According to r²SCAN, InAl<sub>5</sub>PAs<sub>5</sub> (space group #8) (remark: doubtful) has an electron effective mass of 0.32 m_e.

According to HSE06, the tin oxide SnO (space group #186) has a calculated band gap of 1.55 eV. Experiment gives SnO (P4/nmm) a band gap of 0.7 eV.

According to CHGNet 0.3.0 (machine-learned potential), 3C-SiC (space group F-43m) (+2% biaxial strain in the (111) plane) has an energy relative to the unstrained cell of 8.492 meV/atom and a mean in-plane stress, positive in tension of 6.490 GPa.

According to r²SCAN, the tantalum niobium nitride Ta<sub>4</sub>Nb<sub>2</sub>N<sub>3</sub> (space group #8) has a shortest distance from Ta to its first shell of neighbours of 2.142 Å and a longest distance from Ta to its first shell of neighbours of 2.162 Å.

At the PBEsol+SOC level, hcp Ru (under 8 GPa) shows a density of states within about 0.2 eV of the Fermi level of 0.745 states/eV per atom and a mean Fermi velocity of 7.187 10⁵ m/s.

According to PBEsol, IrCo<sub>2</sub> intermetallic (space group #164) (under biaxial strain of -0.8% in the (0001) plane) has a lattice constant a of 2.589 Å, a lattice constant c of 12.20 Å, a density of 14.55 g/cm³, a mean distance to the nearest neighbour of 2.466 Å, a shortest distance from Ir to its first shell of neighbours of 2.563 Å and a longest distance from Ir to its first shell of neighbours of 2.738 Å.

At the MS2 level, InBP<sub>2</sub> (space group #156) (remark: doubtful: so small a gap may close between the k-points) shows a calculated band gap of 0.10 eV.

At the r²SCAN level, ScBi4Mn3O12 (space group C2) shows a largest spin moment on one atom of 3.790 μB.

According to r²SCAN, ordered AlSb<sub>0.25</sub>As<sub>0.75</sub> (space group #215) (under biaxial strain of +1.5% in the (001) plane) has an energy relative to the unstrained cell of 3.663 meV/atom and a mean in-plane stress, positive in tension of 1.575 GPa.

At the PBE level, MnFe<sub>3</sub> intermetallic (space group #12) (remark: doubtful) shows a magnetic moment of 0.77 μB/atom.

At the PBEsol level, fcc Ni shows a density of states within about 0.2 eV of the Fermi level of 1.626 states/eV per atom, a mean Fermi velocity of 2.901 10⁵ m/s, a spin polarisation near the Fermi level of -78.80 % and a largest spin moment on one atom of 0.662 μB. Experiment gives it an ordered moment of 0.6 μB (fcc, for Ni, 0 K, neutron diffraction).

According to PET-OMat-S (machine-learned potential), ZrRh (space group Pm-3m) has a volume of 17.9 Å³/atom. As measured, it has a volume of 17.24 Å³/atom (diffraction).

At the rVV10 level, the manganese cobalt nickel silicide MnCoNiSi (space group #216) shows a volume of 11.5 Å³/atom.

According to PBEsol, NiCuAl2 (space group P2/m) (+1% biaxial strain in the (001) plane) has a lattice constant a of 4.332 Å, a lattice constant b of 2.737 Å, a lattice constant c of 4.671 Å, a density of 5.697 g/cm³, a mean distance to the nearest neighbour of 2.520 Å and a shortest distance from Cu to its first shell of neighbours of 2.520 Å.

At the EAM (force field) level, B2 NiAl (-2.4% [001] uniaxial strain, lateral dimensions fixed) (remark: without LO-TO splitting) shows a highest zone-center phonon of 338 cm-1.

According to PET-OMAD-S (machine-learned potential), TlBPAs (space group R3m) has a formation energy of 0.34 eV/atom.

According to PET-OMat-S (machine-learned potential), hexagonal Na<sub>3</sub>Bi (space group #194) has a formation energy of -0.37 eV/atom. Experiment gives Na3Bi (P63/mmc) a formation enthalpy of -180 kJ/mol (powder, experimental enthalpy quoted from thermochemical tables).

According to r²SCAN, Pb2ZrTiO6 (space group R3m) (+0.5% biaxial strain in the (0001) plane) has a lattice constant a of 5.763 Å, a lattice constant c of 14.20 Å, a density of 7.922 g/cm³, a mean distance to the nearest neighbour of 2.054 Å, a shortest distance from Ti to its first shell of neighbours of 1.891 Å and a longest distance from Ti to its first shell of neighbours of 2.094 Å.

At the PBEsol level, the cobalt nickel silicide CoNi<sub>4</sub>Si<sub>10</sub> (space group #166) shows a density of states within about 0.4 eV of the Fermi level of 0.238 states/eV per atom.

According to PBE+D3(BJ), ordered Sc<sub>2</sub>Se<sub>1.5</sub>Te<sub>1.5</sub> (space group #10) has a mean distance from the Sc site to its 6 nearest neighbours of 2.807 Å.

According to MACE-MPA-0 (machine-learned potential), Hf2PtNiSn2 (space group R3m) has a formation energy of -0.80 eV/atom.

According to PBE0@PBE, PbCd<sub>2</sub>SSe<sub>2</sub> (space group #164) has a calculated smallest direct gap of 2.071 eV.

At the SevenNet-0 (machine-learned potential) level, the yttrium silicide YSi (space group #221) shows an energy relative to the Cmcm structure of 256.5 meV/atom.

According to LDA, the tin molybdenum sulfide SnMoS<sub>4</sub> (space group #10) has a density of states within about 0.2 eV of the Fermi level of 0.402 states/eV per atom.

According to r²SCAN, anatase-type ZrO<sub>2</sub> (space group #141) (+3% [001] uniaxial strain, lateral dimensions fixed) has a calculated band gap of 4.51 eV. Experiment gives unstrained ZrO2 (phase not stated) a band gap of 5.8 eV (indirect).

According to revPBE, Ni<sub>3</sub>Cu<sub>5</sub> intermetallic (space group #10) (under biaxial strain of -0.75% in the (010) plane) (remark: doubtful) has a density of states within about 0.2 eV of the Fermi level of 0.907 states/eV per atom.

According to PBEsol, CuHg<sub>3</sub> intermetallic (space group #221) has a density of states within about 0.2 eV of the Fermi level of 0.336 states/eV per atom and a mean Fermi velocity of 10.98 10⁵ m/s.

According to PBEsol, a sheet of ordered MoS<sub>0.5</sub>Se<sub>1.5</sub> (strained +2.25% along both in-plane axes) (remark: without LO-TO splitting) has a highest zone-center phonon of 405 cm-1.

At the CHGNet 0.3.0 (machine-learned potential) level, LaTiNO<sub>2</sub> (space group #24) shows an energy relative to the Imma structure of -23.19 meV/atom.

At the CHGNet 0.3.0 (machine-learned potential) level, LaMnPO (space group P4/nmm) (at 4 GPa) shows a volume of 16.0 Å³/atom.

According to WC, PtCuAl4 (space group Cmmm) (remark: doubtful: it includes the strain energy of another functional's geometry) has a formation energy of -0.34 eV/atom.

At the RPBE level, Pt3Ni3Sn2 (space group P-4m2) (remark: doubtful) shows a density of states within about 0.2 eV of the Fermi level of 0.421 states/eV per atom.